First-principles data

r²SCAN predicts that cubic Ti₃Sb has a volume of 17.9 Å³ per atom. Experimentally, it has a volume of 17.76 Å³/atom (diffraction).